Simulation summary

In the lab, C11H7N (P21) shows a volume of 10.20 Å³/atom (100 K, diffraction). When C11H7N (space group P21, #4) is calculated with rVV10, the average volume per atom is 9.8 A^3/atom.
We ran HSE06 hybrid DFT on GaCdAgTe2Se (space group Cc, #9) (biaxially strained by -3% in the (100) plane) and found that its calculated band gap E_g is 0.99 eV.
When Fe6Cu3PdNi2 (space group P4/mmm) is calculated with SevenNet-0 (machine-learned potential), the C44 is 96.40 GPa, the VRH Poisson's ratio is 0.360, the polycrystalline P-wave velocity is 5.455 km s⁻¹, the isotropic aggregate V_S is 2.554 km s⁻¹ and the θ_D^el is 374.4 K.
We ran HSE06 hybrid DFT on Pb5Sn3 (space group P4/mmm) and found that its average volume per atom is 29.6 A^3/atom.